Formula  Space group  System  Method  Volume [Å³ per atom]  lab value
TiB  Pnma  +1.5% uniaxial strain along [100]  SevenNet-l3i5 (machine-learned potential)  10.7  unstrained TiB (Pnma): volume = 10.67 Å³/atom (diffraction)